First-principles data

Crystal & Space group & Case & Method & Remark & Computed bandgap [eV] & experiment \\
\hline
cubic diamond (carbon) & - & +4.5% uniaxial strain along [001], other dimensions held & PBEsol0 & - & 5.76 & unstrained C (diamond, Fd-3m): band gap 5.3 eV (300 K) \\
Pt4S3Se4Te & #6 & +2% biaxial strain in the (001) plane, other dimensions held & rev-vdW-DF2 & doubtful: the gap is so narrow that the bands may be crossed or inverted & 0.08 & - \\
Ba2HfSnSe6 & #164 & - & AM05 & - & 0.00 & - \\
6H-silicon carbide & - & - & BLYP & - & 2.33 & band gap 2.86 eV (α (mainly 6H), 298 K) \\
α-cristobalite silica & #92 & - & PBE & - & 5.63 & SiO2 (quartz, P3121): band gap 9.0 eV (approximate) \\
InGaS2 & #186 & - & PBE+D3(BJ) & - & 1.00 & - \\
1T-Sc2CCl2 & - & - & LDA (VWN) & - & 0.73 & - \\
V4CN3 & #221 & -2.4% uniaxial strain along [001] & PBEsol & - & 0.00 & - \\
WSnS4 & P-6m2 & on the lattice of WReS4 & rev-vdW-DF2 & - & 0.00 & - \\
InBPAs & #160 & - & PBE & doubtful: the gap is so narrow that the bands may be crossed or inverted & 0.02 & - \\
cubic cesium silver indium chloride & - & - & r²SCAN+D3(BJ) & - & 1.44 & - \\
2H-tungsten diselenide & #194 & -0.75% biaxial strain in the (0001) plane & PBE0 & - & 2.18 & unstrained WSe2 (P63/mmc): band gap 1.2 eV (indirect) \\
NaMn2InTe4 & #121 & - & PBEsol & - & 1.13 & - \\
SnSi2CGe2 & P3m1 & - & HSE06 & - & 0.00 & - \\
NaCl-type strontium sulfide & - & - & GW (G0W0@PBE) & - & 3.96 & band gap 4.1 eV \\
cubic barium titanate & - & +1% uniaxial strain along [110], other dimensions held & GLLB-SC & - & 3.68 & unstrained BaTiO3 (Pm-3m): band gap 3.41 eV (thermal gap from high-temperature equilibrium conductivity (above 600 C), conductivity minimum vs PO2) \\